- Ba2MgO2I2 (I4/mmm): DFT-r2SCAN volume 26.7 Å³/atom
- Pt4Al3GaGe4 (P-43m): DFT-HSE06 volume 17.4 Å³/atom
- ZrTiSn2C4 (P3m1): r2SCAN+rVV10 volume 15.4 Å³/atom
- VIr$_2$Rh (P4/mmm, no. 123), under biaxial strain of -2% in the (110) plane: BEEF-vdW volume 13.7 Å³/atom
- TiSi$_3$C$_4$ (Pmm2, no. 25), under biaxial strain of -0.5% in the (001) plane: DFT (LDA) volume 10.6 Å³/atom
- BaSbAs (Amm2, no. 38), external pressure of 3 GPa: DFT (LDA) (remark: doubtful) volume 28.5 Å³/atom
- Cu$_2$Al$_3$ (P$\bar{3}$m1, no. 164), +1% uniaxial strain parallel to [11$\bar{2}$0]: EAM (force field) volume 13.8 Å³/atom
- RuAl$_3$ (Cmcm, no. 63): r2SCAN+SOC volume 15.0 Å³/atom
- Cs2PdH2 (I4/mmm): MS2 volume 27.0 Å³/atom
- MgAgAs-type ScAuSn, -2% uniaxial strain parallel to [001]: DFT-PBEsol volume 21.9 Å³/atom [lab value: unstrained ScAuSn (F-43m): volume 22.04 Å³/atom (diffraction)]
- ilmenite-type zinc metatitanate (R$\bar{3}$, no. 148), +0.75% uniaxial strain parallel to [0001]: rigid-ion Morse (force field) volume 10.4 Å³/atom
- cadmium cyanamide (C2/m, no. 12): BEEF-vdW volume 14.0 Å³/atom [lab value: CdCN2 (R-3m): volume 13.10 Å³/atom (diffraction)]
- W$_3$N (P6$_3$22, no. 182): DFT-r2SCAN volume 13.2 Å³/atom
- silver gallium selenide (P3m1, no. 156): rev-vdW-DF2 volume 22.1 Å³/atom [lab value: AgGaSe2 (I-42d): volume 24.26 Å³/atom (diffraction)]
- LiScSTe (P3m1, no. 156): DFT-PBEsol volume 23.3 Å³/atom
- K$_2$MnCl$_4$Br$_2$ (I4/mmm, no. 139), under biaxial strain of -1.2% in the (001) plane: DFT-PBEsol volume 25.8 Å³/atom
- ordered Ba$_{0.25}$Sr$_{0.5}$Ca$_{0.25}$Se (P2/m, no. 10), -3% uniaxial strain parallel to [100]: DFT-HSE06 volume 30.8 Å³/atom
- Fe$_2$CuAl$_3$ (P4/mmm, no. 123): BEEF-vdW volume 12.3 Å³/atom
- CsRb$_2$BiF$_6$ (R3, no. 146), under biaxial strain of +0.5% in the (0001) plane: r2SCAN+SOC volume 23.3 Å³/atom
- trirutile zinc tantalate, -3% uniaxial strain parallel to [001]: DFT-PBEsol volume 11.3 Å³/atom [lab value: unstrained ZnTa2O6 (Pbcn): volume 11.32 Å³/atom (diffraction)]
- LiClF$_2$ (P6$_3$/mmc, no. 194): DFT-PBEsol volume 13.3 Å³/atom
- CuAgHgSiTe$_4$ (I$\bar{4}$, no. 82): vdW-DF-cx volume 29.3 Å³/atom
- SrPd$_2$SiP (I4mm, no. 107): rev-vdW-DF2 volume 18.2 Å³/atom
- Zr2CoNi (P21/m), -1% biaxial strain in the (001) plane: DFT-HSE06 volume 16.0 Å³/atom